Simulation summary

Q: What does PET-MAD-S 1.6 (machine-learned potential) give for Cs2PdI2Br4 in I4/mmm?
A: The E_form is -1.2 eV per atom.

Q: What does PBEsol give for Te substituting for Sb (next to 2 Al and 2 Ga) in Ga2AlAsSb2 in Cmc21 (12.5% Te)?
A: The unit-cell parameter a is 4.286 Å, the unit cell dimension b is 21.83 Å, the cell parameter along the c axis is 6.919 Å, the ⟨dNN⟩ (dopant site, 4-fold coordination) is 2.730 Å and the relative change in volume per atom is 0.847 %.

Task: estimate the PET-OMAD-S+D3(BJ) (machine-learned potential) result for neutral Bi_I in AgBiAsI in #160 (28-atom cell, chemical potentials of the pure elements).
Answer: formation energy E_f 1.5 eV

Task: estimate the PBE result for neutral O_i in ordered Sn0.25Si0.75 in #115 (32-site supercell, μ_Sn at the Sn-rich limit) (remark: doubtful: it includes the strain energy of another functional's geometry).
Answer: formation energy E_f -2.7 eV

Task: estimate the r²SCAN result for neutral H_i in hcp hafnium in #194 (simulation box of 36 atoms).
Answer: mean density of states in a window of roughly ±0.4 eV centred on EF 0.757 states/eV per atom

Q: What does PBEsol give for Ti3Al in P63/mmc?
A: The unit-cell parameter a is 5.694 Å and the cell parameter along the c axis is 4.599 Å.
Experimentally, Ti3Al (P63/mmc) has a = 5.77, c = 4.64 Å (DO19).

Q: What does r²SCAN give for Hg_Al (next to 2 P and 2 Sb) in Al3PSb2 in #8 (site fraction 1/15) (remark: doubtful: it includes the strain energy of another functional's geometry)?
A: The substitutional energy is 1.5 eV.

Task: estimate the HSE06@PBE result for the (100) facet of rutile hafnia in #136 (slab thickness = 12.0 Å).
Answer: ionization energy 9.0 eV

Q: What does PBE give for the (100) surface of HfCoNiSi2 in I-4m2 (5.6 Å film)?
A: The specific surface energy is 2.3 J/m².

Q: What does PBE give for the (10-10) facet of cinnabar mercuric telluride (slab thickness = 9.6 Å)?
A: The electron affinity (EA) is 4.1 eV.
Measurements on HgTe (F-43m) find an electron affinity of 5.5 eV.

Q: What does MACE-MPA-0+D3(BJ) (machine-learned potential) give for the (11-20) facet of ordered Sc0.5Al0.5N in #166 (slab thickness = 4.6 Å)?
A: The specific surface energy is 3.2 J/m².

Task: estimate the PBEsol result for ordered AgBr0.25Cl0.75 in #221.
Answer: E_form -0.4 eV per atom

Task: estimate the rev-vdW-DF2 result for 2H-molybdenum ditelluride (remark: doubtful).
Answer: orientationally averaged effective hole mass (harmonic average) 1.492 m_0

Task: estimate the HSE06@PBE result for the (010) facet of GaAl2PAs2 in #44 (slab thickness = 6.0 Å).
Answer: computed minimum direct band gap 1.375 eV

Q: What does PBEsol give for neutral V_Ge in C54 titanium digermanide (simulation box of 36 atoms)?
A: The mean density of states in a window of roughly ±0.4 eV centred on EF is 0.478 states/eV per atom.

Q: What does PET-OMAD-S (machine-learned potential) give for the (010) facet of Si2GeN4 in #11 (slab thickness = 4.4 Å)?
A: The specific surface energy is 2.7 J/m².

Q: What does PBEsol give for the (001) surface of ZrPt in Cmcm (8.5 Å film)?
A: The specific surface energy is 2.1 J/m².

Task: estimate the MACE-MPA-0 (machine-learned potential) result for a neutral Sn vacancy in Sn2SSe in R-3m (28-atom cell, from the pure elements).
Answer: formation energy E_f 0.4 eV

Q: What does r²SCAN give for Ca2HfZrS6 in R3 (remark: doubtful: it includes the strain energy of another functional's geometry)?
A: The mixing enthalpy with respect to R32 CaZrS3 and R32 CaHfS3 is -0.147 meV atom⁻¹.

Q: What does PET-OMAD-S (machine-learned potential) give for Zn6Te3S2Se in #115?
A: The mean atomic volume is 24 A^3/atom.

Task: estimate the PBEsol result for the (10-10) facet of Fe2P-type Pt2Ge in #189 (slab thickness = 5.9 Å) (remark: doubtful: it includes the strain energy of another functional's geometry).
Answer: specific surface energy 1.6 J/m²

Task: estimate the PBE result for the (100) facet of SrCaSi in #62 (slab thickness = 8.1 Å).
Answer: ⟨dNN⟩ 3.117 Å, slab thickness between the outermost nuclei 7.135 Å and minimum atomic pair distance r_min 2.952 Å

Q: What does PBEsol give for the (010) facet of TaMo in #65 (slab thickness = 14.0 Å) (remark: doubtful: it includes the strain energy of another functional's geometry)?
A: The specific surface energy is 2.8 J/m².

Task: estimate the MS2 result for a two-dimensional (2D) nanosheet of rhombohedral indium monoselenide (N = 3 layers).
Answer: electron affinity (EA) 4.6 eV
Measurements on InSe (layered, R3m) find an electron affinity of 4.45 eV (few layers).